Calculated properties

* Sr<sub>2</sub>ZrTiO<sub>6</sub> (Fm-3m, No. 225): PBEsol ρ<sub>calc</sub> 5.288 g/cm^3, ⟨d<sub>NN</sub>⟩ 2.138 Å, cell length a 8.018 Å, average Sr-site bond length (12 nearest neighbors) 2.835 Å
* LiInO2 (I41/amd), +2.4% biaxial strain in the (001) plane, other dimensions held: PBE (remark: without LO-TO splitting) maximum zone-center phonon frequency (no LO-TO splitting) 472 1/cm
* wurtzite HgTe, -1.2% biaxial strain in the (11-20) plane: SevenNet-l3i5 (machine-learned potential) energy relative to the unstrained structure 1.609 meV atom⁻¹, mean in-plane stress σ<sub>∥</sub> (positive = tensile) -0.565 GPa
* AgGaS<sub>2</sub> (P3m1, No. 156): PBE+D3(BJ) V/N 22 Å³/atom [experiment: AgGaS2 (I-42d): volume 21.30 Å³/atom (diffraction)]
* In<sub>4</sub>PAs<sub>3</sub> (R3m, No. 160), -2.4% uniaxial strain along [11-20]: LDA computed E<sub>g</sub> 0.0 eV
* GeBiSbSe<sub>4</sub> (I-4m2, No. 119), at 4 GPa: PET-MAD-S 1.6 (machine-learned potential) V/N 25 Å³/atom
* Ga<sub>7</sub>N<sub>4</sub>P<sub>3</sub> (R3m, No. 160), +2% uniaxial strain along [0001]: PBEsol energy relative to the unstrained structure 3.939 meV atom⁻¹, uniaxial stress (tension positive) 4.313 GPa
* MgS (P6<sub>3</sub>mc, No. 186): PBE V/N 23 Å³/atom [experiment: MgS (Fm-3m): volume 17.61 Å³/atom (diffraction)]
* Fe<sub>2</sub>Co<sub>3</sub>Pt<sub>3</sub> (P-4m2, No. 115), +1.6% biaxial strain in the (001) plane: EAM (force field) energy relative to the unstrained structure 2.245 meV atom⁻¹, mean in-plane stress σ<sub>∥</sub> (positive = tensile) 1.704 GPa
* WMoS<sub>6</sub> (P4mm, No. 99): PET-OMAD-S (machine-learned potential) V/N 28 Å³/atom
* YbO (Fm-3m): r2SCAN V/N 14 Å³/atom [experiment: volume 14.35 Å³/atom (diffraction)]
* SnGeSe<sub>4</sub> (I-4, No. 82), +1.5% biaxial strain in the (001) plane: PBE (remark: without LO-TO splitting) maximum zone-center phonon frequency (no LO-TO splitting) 269 1/cm
* ZrCoSb (F-43m), on the lattice of ZrCoBi: r2SCAN electron effective mass m* 1.72 m₀
* HgZnAsI (P3m1, No. 156), on the lattice of CdZnAsI: HSE06 computed E<sub>g</sub> 0.6 eV
* AlWMo (Imm2, No. 44): PBEsol DOS near E<sub>F</sub> (about ±0.2 eV) 0.650 states/eV per atom, average Fermi velocity 4.791 10⁵ m/s
* Na2Ta2O3S3 (R3): PBE cell length a 6.077 Å, lattice constant c 15.72 Å, ρ<sub>calc</sub> 5.472 g/cm^3, ⟨d<sub>NN</sub>⟩ 2.205 Å
* Zr<sub>2</sub>SSe<sub>3</sub> (P-3m1, No. 164): PBE+D3(BJ) softest optical mode frequency at q = 0 (negative if unstable) 12.30 1/cm
* CdHgTe<sub>2</sub> (P3m1, No. 156), +0.5% biaxial strain in the (0001) plane: Stillinger-Weber (force field) V/N 34 Å³/atom
* Ba<sub>3</sub>GeO<sub>4</sub> (Pm-3m, No. 221): MACE-MPA-0 (machine-learned potential) softest optical mode frequency at q = 0 (negative if unstable) -372.6 1/cm
* Ca<sub>2</sub>ZrPbO<sub>6</sub> (Fm-3m, No. 225): PBEsol V/N 14 Å³/atom
* BaK<sub>2</sub>S<sub>2</sub> (P-3m1, No. 164), on the lattice of BaAg2S2: PBEsol VRH shear modulus G 6.51 GPa, Hill-averaged Young's modulus 19.11 GPa, elastic tensor component C<sub>11</sub> 104.6 GPa, elastic tensor component C<sub>12</sub> 99.03 GPa, elastic tensor component C<sub>13</sub> 101.1 GPa
* CsK<sub>3</sub> (Fm-3m, No. 225): PBE (remark: doubtful) average Fermi velocity 5.246 10⁵ m/s
* FeCo<sub>3</sub>PdNi<sub>3</sub> (P-4m2, No. 115): SevenNet-0 (machine-learned potential) bulk modulus B<sub>0</sub> 204 GPa
* Zn<sub>6</sub>SSe<sub>5</sub> (Cm, No. 8): PET-OMAD-S (machine-learned potential) bulk modulus B<sub>0</sub> 65 GPa
* CoSbO<sub>4</sub> (I-4m2, No. 119), -0.8% biaxial strain in the (100) plane: LDA (remark: doubtful) net spin moment 0.1 Bohr magnetons per atom
* Li<sub>3</sub>Zn (Fm-3m, No. 225): PBEsol softest optical mode frequency at q = 0 (negative if unstable) 180.9 1/cm
* NbCr (R-3m, No. 166): PBE ρ<sub>calc</sub> 7.833 g/cm^3, ⟨d<sub>NN</sub>⟩ 2.617 Å, cell length a 3.011 Å, lattice constant c 11.73 Å, average Cr-site bond length (6 nearest neighbors) 2.617 Å
* In2AlAs2Sb (P3m1): r2SCAN (remark: without LO-TO splitting) maximum zone-center phonon frequency (no LO-TO splitting) 349 1/cm
* ScCu2InO4 (P-3m1), -3% biaxial strain in the (0001) plane: MACE-MPA-0 (machine-learned potential) energy relative to the unstrained structure 16.84 meV atom⁻¹, mean in-plane stress σ<sub>∥</sub> (positive = tensile) -6.849 GPa
* Y<sub>3</sub>Sb<sub>3</sub>V<sub>2</sub>O<sub>14</sub> (C2, No. 5): r2SCAN net spin moment 0.0 Bohr magnetons per atom
* TcN (P6<sub>3</sub>/mmc, No. 194): PBE formation energy 0.1 eV per atom
* Sc<sub>2</sub>Ge<sub>2</sub>S<sub>5</sub> (P-3m1, No. 164): LDA electron effective mass m* 0.36 m₀